infinite-layer SrCuO2 by optPBE-vdW (remark: without LO-TO splitting) → highest zone-center phonon frequency 482 cm⁻¹ [measured: SrCuO2 (Cmcm): highest zone-centre phonon 580 cm⁻¹ (single crystal, polarized far-infrared reflectivity fit)]
orthorhombic V2CuRuNi2Ga2 (C222, #21) by PET-OMat-S (machine-learned potential) (remark: without LO-TO splitting) → highest zone-center phonon frequency 281 cm⁻¹
CoSbS4 (C2/m), on the lattice of CoAsS4 by rVV10 (remark: without LO-TO splitting) → highest zone-center phonon frequency 372 cm⁻¹
monoclinic BaCuBSe3 (C2/m, #12), under an applied pressure of 6 GPa by hybrid DFT (HSE06) (remark: without LO-TO splitting) → highest zone-center phonon frequency 782 cm⁻¹
anti-Ruddlesden-Popper Sr4Sb2O by MACE-MPA-0 (machine-learned potential) (remark: without LO-TO splitting) → highest zone-center phonon frequency 258 cm⁻¹
orthorhombic Sc3GeSe2 (Immm, #71), +1.5% axial strain in the [100] direction by HSE12 (remark: without LO-TO splitting) → highest zone-center phonon frequency 264 cm⁻¹
cubic NaAg2AlF6 (Fm-3m, #225) by PET-MAD-S 1.6 (machine-learned potential) (remark: without LO-TO splitting) → highest zone-center phonon frequency 620 cm⁻¹
orthorhombic HgZn2Te3 (Imm2, #44) by DFT (LDA) (remark: without LO-TO splitting) → highest zone-center phonon frequency 194 cm⁻¹
HfSn2GeO8 (Pmmm) by PET-MAD-S 1.6 (machine-learned potential) (remark: without LO-TO splitting) → highest zone-center phonon frequency 843 cm⁻¹
rhombohedral CsRhTe2 (R-3m, #166) by DFT-PBEsol (remark: without LO-TO splitting) → highest zone-center phonon frequency 196 cm⁻¹
orthorhombic Ga2Y2BN5 (Imm2, #44) by DFT-PBEsol (remark: without LO-TO splitting) → highest zone-center phonon frequency 798 cm⁻¹
trigonal BaBiPO6 (P312, #149) by DFT (r2SCAN) (remark: without LO-TO splitting) → highest zone-center phonon frequency 713 cm⁻¹